Calculated properties

Sc2Ge3 (Immm) | r²SCAN | mass density 5.41 g/cc | ΔE vs. competing phases 54 meV/atom | atomisation energy per atom 4.60 eV/atom | total density of states (TDOS) at EF 0.45 per eV per atom
ordered Mg0.25Cd0.25Zn0.5S (Pc) | r2SCAN+rVV10 | mean atomic volume 21.4 Å^3/atom
Cs2Bi2O5 (P1) | HSE06 | calculated minimum direct energy gap 3.44 eV
Nb3Sn (P4_2/n) | r²SCAN | mean atomic volume 19.5 Å^3/atom [measured: Nb3Sn (Pm-3n): volume = 18.33 Å³/atom (diffraction)]
SrNi4Cu8 (I4/mmm) | r²SCAN | net magnetic moment μ 0.00 μB per atom
MnFeB (Fmmm), (101) slab | r²SCAN | surface energy γ 2.30 J/m^2
NaLaFeH6 (F-43m) | r²SCAN | high-frequency dielectric constant ε∞ (r2SCAN) 4.98
stannite Cu2ZnSiTe4 | DD-r2SCANH with spin-orbit coupling | energy by which the lowest direct gap exceeds the band gap with the DD-r2SCANH functional 0.09 eV
alpha-Co2Si, Be in an interstitial position | r²SCAN | binding energy for single-Be insertion -2.01 eV | ΔV on adding one Be atom 13.1 Å^3 | ΔM_tot of the cell on adding one Be atom 0.89 Bohr magnetons
Co4Ga3Ge (P4/mmm) | r²SCAN | E_f -0.12 eV/atom
TaNiTe2 (Pmna) | HSE06 | calculated energy band gap 0.00 eV
C49 HfSi2 (Cmcm) | r²SCAN | net magnetic moment μ 0.00 μB per atom
ZrCuSiAs-type LaZnAsO (P4/nmm) | HSE06 | Nv*K* for holes (HSE06) 1.3 | minimum effective mass of holes over all directions at the HSE06 level 0.35 m_0 | largest eigenvalue of the HSE06 hole effective mass tensor 2.62 m_0 | minimum vertical separation between the two highest valence bands near the VBM (HSE06) 0.17 eV | assured Nv*K* for holes (HSE06) 1.3 | assured valence-band density of states effective mass at the HSE06 level 0.60 m_0
V8Co (I4/mmm) | r²SCAN | mean atomic volume 12.8 Å^3/atom
SrLa2Te4 (I-42d) | r2SCAN+rVV10 | E_f -1.93 eV/atom
In2SnI8 (C2/m) | r2SCAN+rVV10 | mean atomic volume 43.4 Å^3/atom
Mg7Cd8GeSe8S8 (Cm) | HSEsol | E_f -1.01 eV/atom
BaCaGa4O8 (Imm2) | HSE06 | calculated minimum direct energy gap 4.92 eV | calculated electronic band gap Eg with SOC included 4.91 eV | mass density 4.93 g/cc | ΔE vs. competing phases -8 meV/atom
ZnSe, (110) slab | HSE06, as a correction to r2SCAN+rVV10 | IP_HSE06 6.28 eV | HSE06 electron affinity 3.81 eV [measured: ionisation energy = 6.82 eV ((110) face), electron affinity = 4.12 eV ((110) face, photoemission ionisation energy minus band gap)]
BaHfN2 (P4/nmm) | G0W0 with the Wannier-Mott model (from r2SCAN) (remark: with the binding by the Wannier-Mott model) | calculated G0W0+BSE optical gap 2.41 eV | lowest G₀W₀-BSE excitation energy at Q = 0 2.42 eV [measured: band gap = 2.17 eV (polycrystal, optical absorption edge)]
Ba2MoN3 (Cmce), (010) slab | r²SCAN | ΔE_H* (r2SCAN) -0.54 eV | ΔE_S* (r2SCAN) -2.82 eV | E_ads(H) − E_ads(S) (r2SCAN) 2.28 eV
Zn3Al2Te6 (C2) | HSE06 | E_f -0.60 eV/atom
Bi2ZrO5 (Pnma), start: r²SCAN | GW (G0W0 from r2SCAN) | calculated energy band gap 2.60 eV
MgAl2Se2S2 (R-3m) | the study of doping limits (r2SCAN+rVV10, against HSE06's band edges) | EC − EF at the n-type doping limit 0.46 eV | lowest Fermi level attainable by p-type doping, referenced to the VBM 1.24 eV | minimum of the electron and hole doping limits 0.46 eV